* GaMgBi2 (space group P4/mmm, #123): HSE (remark: doubtful) density of electronic states g(E) within roughly 0.4 eV on either side of the Fermi level 0.359 states/eV per atom
* PrSF (space group P4/nmm, #129), O_{F}, x_O = 25%: MVS computed widest band gap in the vicinity of the Fermi level 0.511 eV, computed E_gap (HOMO-LUMO) 0.000 eV [lab value: undoped PrSF (tetragonal, PbFCl type, P4/nmm): optical gap 2.6 eV (diffuse reflectance)]
* Rb2AuCl (space group R-3m): HSE computed widest band gap in the vicinity of the Fermi level 3.201 eV, computed E_gap (HOMO-LUMO) 3.201 eV
* Cu2CdSiS2Te2 (space group Fmm2, #42), Bi_{Te}, 1-in-8 replacement: HLE16 computed widest band gap in the vicinity of the Fermi level 0.478 eV, computed E_gap (HOMO-LUMO) 0.000 eV
* Fe4Co8In3Ga (space group Pm-3m, #221): r²SCAN computed electronic band gap 0.0 eV
* AgBSe2 (space group P-1, #2): PBEsol+D3(BJ) mh* (harmonic average over directions) 0.586 m_e
* K2CdGeSe4 (space group I-42m, #121), (001)-oriented surface, 10.2 Å thick layer: r²SCAN computed electronic band gap 0.2 eV
* MgIn2Ru3Co6C3 (space group C2/m, #12): HISS net magnetization 0.5 μB/atom
* TaAu5 (space group P-62m, #189), (10-10)-oriented surface, 17.1 Å thick layer: vdW-DF3-opt2 vacuum work function 5.4 eV
* GaS (gallium(II) sulfide) (space group Pnnm, #58), (010)-oriented surface, 9.3 Å thick layer: GGA-PBEsol vacuum work function 4.7 eV [lab value: GaS (P63/mmc): work function 5.8 eV (ultraviolet photoemission in ultrahigh vacuum)]
* CsCl-type RhIn (space group Pm-3m, #221), Zr_{In}, x_Zr = 6.25%: HSE density of electronic states g(E) within roughly 0.4 eV on either side of the Fermi level 0.408 states/eV per atom
* Ag2Cd3HgAl2S8 (space group Pm): r²SCAN mh* (harmonic average over directions) 0.477 m_e, ΔE_mix vs. Ama2 AgCd2AlS4 and Ama2 AgHg2AlS4 -2.135 meV per atom
* ordered Ba0.5Sr0.5Zn (space group P4/mmm, #123), O_{i}^0, periodic cell with 32 atoms: HSE density of electronic states g(E) within roughly 0.4 eV on either side of the Fermi level 0.646 states/eV per atom
* Sc25Cd2N27 (space group R-3m, #166), distant pair: r2SCAN+rVV10 (remark: doubtful: it includes the strain energy of another functional's geometry) pair interaction energy (negative = attractive) 0.007 eV
* Al5P3As2 (space group Cm), (010) surface, 7.8 Å film: HISS computed electronic band gap 2.3 eV
* Sb2OS2 (antimony oxysulfide) (space group Cmc21, #36), (100)-oriented surface, 3.9 Å thick layer: HISS+SOC (remark: doubtful: the cells may differ in a second way, such as a distortion that only some of them made, so their differences needn't come from the stated change) ionization energy 6.3 eV
* FeCoZn (space group I4mm): HSE (remark: doubtful: it includes the strain energy of another functional's geometry) E_f -0.1 eV/atom
* CoCrFeO4 (space group Imma, #74), Pb_{Fe}, 1-in-4 replacement: r²SCAN (remark: not the ground state) density of electronic states g(E) within roughly 0.4 eV on either side of the Fermi level 0.219 states/eV per atom, spin polarisation near the Fermi level -32.29 %, net spin magnetisation per cell 38.11 Bohr magnetons, maximum spin magnetic moment on a single atom 3.869 Bohr magnetons
* Mg2BeCdS4 (space group R3m, #160), Mn_{Cd} (site 1 of 2), 1-in-6 replacement: SevenNet-0+D3(BJ) (machine-learned potential) substitution energy -0.4 eV
* ZrTi2Se6 (space group C2/m, #12): r2SCAN+D3(BJ)-ATM E_f -1.4 eV/atom
* Tl2ZnF4 (space group I4/mmm, #139), (001)-oriented surface, 13.8 Å thick layer: HLE16 ionization energy 7.4 eV
* NiAgAl2 (space group P4/mmm, #123), Fe_{Ni}, 1-in-8 replacement: DFT-LDA density of electronic states g(E) within roughly 0.4 eV on either side of the Fermi level 0.322 states/eV per atom, spin polarisation near the Fermi level -1.71 %, maximum spin magnetic moment on a single atom 0.493 Bohr magnetons
* CaMoO4 (space group C2/c): r2SCAN-L computed widest band gap in the vicinity of the Fermi level 3.654 eV, computed E_gap (HOMO-LUMO) 3.654 eV [lab value: CaMoO4 (I41/a): band gap 4.76 eV (single crystal, optical absorption edge)]
* SrTa2O6 (space group P-31m), (11-20) surface, 7.9 Å film: GGA-PBEsol surface formation energy 1.0 J/m2
* InGa3Se3S (space group R3m, #160), V_{Ga}^0 (next to 1 In and 3 Se), periodic cell with 32 atoms: rVV10 computed E_gap (HOMO-LUMO) 0.000 eV
* TaMoGe2Si2 (space group Amm2, #38): r²SCAN atomic volume 15 Å³ per atom
* Pd3Al (space group I4/mcm, #140), (101)-oriented surface, 8.9 Å thick layer: HISS density of electronic states g(E) within roughly 0.2 eV on either side of the Fermi level 0.215 states/eV per atom
* YCo2In (space group Pmma, #51): HSE computed electronic band gap 0.0 eV
* Hf3Co4Si4 (space group Immm, #71), Si_{Co}^0, periodic cell with 33 atoms: GGA-PBEsol average outward movement of the atoms coordinating the defect site 0.028 Å, largest displacement of a host atom 0.192 Å
* ZrOsAs (space group P-62m, #189), (10-10)-oriented surface, 11.3 Å thick layer: GGA-PBEsol density of electronic states g(E) within roughly 0.2 eV on either side of the Fermi level 0.572 states/eV per atom
* L12 NbIr3, W_{Nb}, 1-in-8 replacement: HSE density of electronic states g(E) within roughly 0.4 eV on either side of the Fermi level 0.235 states/eV per atom
* Pt5In (space group P-62m, #189), Ag_{Pt} (next to 2 In and 10 Pt), 1-in-30 replacement: HSE12 density of electronic states g(E) within roughly 0.4 eV on either side of the Fermi level 0.609 states/eV per atom